{"formula": "monoclinic copper oxysulfate", "sg": "C2/m", "xc": "GGA-PBE", "V/N [Å³/atom]": 12.6, "experiment": "volume 11.94 Å³/atom (diffraction)"}
{"formula": "C14 WBe2", "sg": "P63/mmc", "xc": "r²SCAN", "ΔEf [eV/atom]": -0.32}
{"formula": "tetragonal BaMn2O2(AsO4)", "sg": "I4mm", "xc": "r²SCAN", "net spin moment [μ_B/atom]": 0.00}
{"formula": "orthorhombic Na2AuTl", "sg": "Cmcm", "case": "without spin polarization", "xc": "r²SCAN", "mass density [g/cm3]": 7.45, "energy of cohesion [eV/atom]": 2.12, "Fermi-level density of states [per eV per atom]": 0.40}